Simulation summary

Crystal  Symmetry  System  Theory  Remark  E_f [eV/atom]  experimental value
vacancy-ordered double perovskite SnCs₂I₆  -  -  DFT (PBEsol)  -  -0.92  -
alpha-BeCl2  Ibam  on the r2SCAN+rVV10 structure  RPA  -  -1.67  formation enthalpy = -494 kJ/mol, or -1.71 eV/atom (SiS2 type)
Ba₃Ta₂Se₉ (barium tantalum selenide)  P2₁/c  -  DFT (PBEsol)  -  -1.29  -
α-SnSe  -  -  B3LYP  -  -0.44  formation enthalpy = -88.7 kJ/mol, or -0.46 eV/atom (298.15 K)
B2 GaNi  Pm3̄m  -  PET-OMATPES (a learned potential that was trained on r2SCAN), at its own relaxed structure and not DFT's  -  -0.36  formation enthalpy = -89.81 kJ/mol (powder, 298 K, direct synthesis calorimetry)
Ho-Au compound HoAu₃  Pmmn  -  PBE+D3  -  -0.74  -
CsSbSe₂  P2₁/c  -  r2SCAN0  -  -0.87  -
Rh-Pb compound RhPb  P6/mmm  -  rVV10  -  -0.02  formation enthalpy = -33 kJ/mol (high-temperature direct synthesis calorimetry)
Heusler Ni2TiGa  Fm-3m  -  BEEF-vdW, with its ensemble's spread  -  -0.52  formation enthalpy = -170 kJ/mol (298 K, direct reaction calorimetry)
Eu₃S₄ (europium sulfide)  I4̄3d  -  r2SCAN0  -  -2.08  -
Ce-In compound CeIn₃  Pm3̄m  -  vdW-DF3-opt2  -  -0.42  formation enthalpy = -47.88 kcal/mol (AuCu3 type, 298 K, DTA)
layered VLiO₂  R3̄m  -  DFT (r2SCAN)  -  -2.57  -
D022 Al₃Nb  -  r2SCAN-optimized structure  RPA  -  -0.46  -
Heusler FeCo₂Ge  -  -  r2SCANh  -  -0.25  formation enthalpy = -46 kJ/mol, or -0.12 eV per atom (give or take 0.022, at 298 K, by direct synthesis calorimetry)
Y-Sn compound Y₅Sn₃  P6₃/mcm  -  r2SCANh  -  -0.89  formation enthalpy = -582.4 kJ/mol (calorimetry)
fct PtFe  -  -  HSE06, corrected for spin-orbit coupling  -  -0.50  formation enthalpy = -45.9 kJ/mol (give or take 0.02)
Tl₂TeBr₆  P4/mnc  -  HSE06+D3  D3 may have made this false  -0.65  -
chalcopyrite GaCuSe₂  -  -  vdW-DF3-opt2  -  -0.45  formation enthalpy = -316.6 kJ/mol, or -0.8203 eV/atom
monoclinic WO₃  P2₁/c  -  MS2  -  -2.13  formation enthalpy = -195.7 kcal/mol (298 K)
brucite MgO₂H₂  -  -  MS2  -  -1.75  formation enthalpy = -924.3 kJ/mol (at 298 K)
Ca-Mg compound CaMg₂  P6₃/mmc  -  PBE+D3  -  -0.12  formation enthalpy = -40.2 kJ/mol, or -0.139 eV/atom (Laves phase, 298 K, Sn solution calorimetry)
lead hexaferrite (Fe₁₂PbO₁₉)  -  -  revPBE+D3  D3 may have made this false  -1.21  -
TiBr₂ (titanium bromide)  P3̄m1  -  MS2  -  -1.31  formation enthalpy = -402 kJ/mol (298 K)
In₄Ba₅Te₄S₇  Imm2  -  HSE06+D3  -  -1.54  -
KY(TeO3)2  Pnma  -  HSE06, corrected for spin-orbit coupling  -  -1.90  -
Re₄Si₇ (rhenium silicide)  Cm  -  r2SCAN+rVV10, corrected for spin-orbit coupling  -  -0.40  -
alpha-IrLi₂O₃  C2/m  -  DFT (r2SCAN)  -  -1.54  -
rock-salt ThS  -  -  DFT (r2SCAN)  -  -2.04  formation enthalpy = -94.5 kcal/mol (single crystal, 298 K)
Sm-Pd-Al compound SmPd₂Al₃  P6/mmm  -  AM05  -  -0.85  -
YAg2  I4/mmm  -  hybrid DFT (HSE06)  -  -0.33  formation enthalpy = -0.2757 eV/atom (high-temperature direct synthesis calorimetry)
NaGe3P3  Pmc21  -  revTPSS  -  -0.20  -
cubic perovskite TiBaO₃  -  -  MS2  -  -3.25  TiBaO3 (P4mm): formation enthalpy = -1653 kJ/mol, or -3.4266 eV/atom (298 K)